Formula & Space group & System & Theory & Remark & Result & measured \\
\hline
CsRb3I2Br2 & I4/mmm & - & DFT-PBE & - & formation energy from the elements -1.71 eV atom⁻¹ & - \\
NbMoS$_4$ & C2/m, no. 12 & isolated sheet, 1 layer thick & r2SCAN+rVV10 & - & work function 6.19 eV & - \\
Mg$_2$SO & P4/mmm, no. 123 & - & DFT-PBE & - & volumetric mass density 2.835 g/cm^3; average nearest-neighbour interatomic distance 2.400 Å; avg. distance from O to its 6 NNs 2.419 Å; avg. distance from S to its 6 NNs 2.419 Å & - \\
Cs$_2$SnBr$_2$I$_4$ & Imm2, no. 44 & (110) slab, slab thickness = 13.7 Å & DFT-PBE & - & calculated energy gap 0.73 eV & Cs2SnBr2I4 (alloy, Fm-3m): band gap 1.4 eV (film, from diffuse reflectance spectra) \\
ordered In$_{0.4}$Ga$_{0.6}$N & C2, no. 5 & - & PET-MAD-S 1.6 (machine-learned potential) & - & Voigt–Reuss–Hill shear modulus 82.87 GPa; Hill-averaged Young's modulus 213.2 GPa; maximum zone-centre phonon frequency ω$_{max}$ of the modelled cell 650.1 cm⁻¹; Hill-averaged Poisson ratio 0.286; estimated Vickers hardness (empirical correlation) 12.51 GPa; longitudinal wave speed c$_L$ in a polycrystal 6.505 km/s & - \\
zirconium dioxide & P4$_2$/nmc, no. 137 & (100) slab, slab thickness = 5.4 Å & optB88-vdW & - & E$_{surf}$ 1.98 J/m^2 & ZrO2 (tetragonal, P42/nmc): mean surface energy 0.9 J/m² (nanostructure, surface enthalpy, nanocrystalline samples, area from XRD crystallite size, oxide melt solution calorimetry) \\
palladium silicide & P31m, no. 157 & Ge atom occupying a Si lattice site (site 2 of 2), site fraction 1/9 & RPBE & doubtful: it includes the strain energy of another functional's geometry & substitutional energy 0.80 eV & - \\
TiNbAl$_6$ & P4/mmm, no. 123 & Zn atom occupying an Al lattice site (next to 8 Al and 4 Nb), site fraction 1/24 & vdW-DF-C09 & doubtful: it includes the strain energy of another functional's geometry & substitutional energy 0.41 eV & - \\
Zr$_2$Ti$_2$CrN$_5$ & Immm, no. 71 & (010) slab, slab thickness = 8.7 Å & DFT-PBEsol & - & mean density of states in a window of roughly ±0.2 eV centred on E$_F$ 0.375 states/eV per atom; electron spin polarization in an energy window around E$_F$ -15.14 %; largest local spin magnetic moment μ$_{spin}$ 2.633 μ_B & - \\
HfMo$_2$Si$_6$ & C222, no. 21 & - & PET-OMAD-S (machine-learned potential) & - & mean atomic volume 14.0 Å^3/atom & - \\
galena (PbS) & Fm-3m & - & DFT-HSE06 & - & calculated energy gap 0.77 eV & band gap 0.41 eV (powder, diffuse reflectance) \\
L11 CoPt & - & (11$\bar{2}$0) slab, slab thickness = 4.1 Å & DFT-PBE & - & magnetic moment per atom 1.26 μ_B/atom & - \\